{"formula": "triclinic V9S8", "sg": "P1", "case": "neutral Vac(V) (site 5 of 9), 34-atom simulation cell, V-rich chemical potentials", "xc": "PET-OMat-S (machine-learned potential)", "defect formation enthalpy ΔH_f [eV]": 1.52}
{"formula": "K6Fe2O5", "sg": "Cm", "case": "neutral K vacancy (4-fold site), 26-atom cell", "xc": "HSE", "computed widest gap in the density of states around E_F [eV]": 1.570, "computed energy separation between the highest filled and lowest empty states [eV]": 1.570, "net spin magnetization integrated over the cell [Bohr magnetons]": 1, "maximum local spin moment [Bohr magnetons]": 3.436}
{"formula": "Hf2TiTe6", "case": "neutral V(Te) (next to 3 Hf) in a sheet, supercell of 27 atoms", "xc": "r²SCAN", "workfunction [eV]": 4.66}
{"formula": "tetragonal Sc4RuCo(100) slab", "sg": "I422", "case": "slab thickness = 12.5 Å", "xc": "r²SCAN", "computed E_gap [eV]": 0.00}
{"formula": "scheelite-type SrMoO4", "sg": "I41/a", "case": "Co substituting for Mo, 12.5% Co", "xc": "HSE", "remark": "doubtful: the run may have ended in a false, metastable or unconverged electronic or spin state", "computed widest gap in the density of states around E_F [eV]": 2.004, "computed energy separation between the highest filled and lowest empty states [eV]": 2.004, "net spin magnetization integrated over the cell [Bohr magnetons]": 1, "maximum local spin moment [Bohr magnetons]": 0.554}
{"formula": "rhombohedral Na2Li2PbSb2(0001) slab", "sg": "R-3m", "case": "slab thickness = 8.4 Å", "xc": "PET-MAD-S 1.6+D3(BJ) (machine-learned potential)", "surface energy γ [J/m²]": 0.36}
{"formula": "monoclinic TiAu4", "sg": "C2/m", "xc": "HSE", "electronic DOS in a window of about ±0.4 eV centered on the Fermi energy [states/eV per atom]": 0.457}
{"formula": "rhombohedral BaIrIn2", "sg": "R3m", "case": "Ge(In) (site 2 of 2), substitution level 1/16", "xc": "r²SCAN", "cell length a [Å]": 4.672, "lattice parameter c [Å]": 17.91, "average nearest-neighbor distance at the 6-coordinate dopant site [Å]": 2.840, "volumetric strain based on volume per atom [%]": -1.162}
{"formula": "Fe4CoGa2", "sg": "R-3m", "case": "(0001) surface, 5.8 Å film", "xc": "r²SCAN", "magnetic moment [Bohr magnetons per atom]": 1.85}
{"formula": "Ag3Sn", "case": "(100) film, ~9 Å thick ({11-20} of the parent hexagonal lattice), outermost Ag replaced by Pd", "xc": "r²SCAN", "workfunction [eV]": 4.57}
{"formula": "Co2Al2Si", "sg": "P-3m1", "case": "Cd substituting for Al, 1 in 12", "xc": "GGA-PBEsol", "energy of substitution [eV]": 1.75}
{"formula": "tetragonal LaVO4", "sg": "I41/amd", "xc": "mBEEF", "computed widest gap in the density of states around E_F [eV]": 3.471, "computed energy separation between the highest filled and lowest empty states [eV]": 3.471, "observed": "LaVO4 (monoclinic monazite, P21/c): band gap = 3.5 eV (powder)"}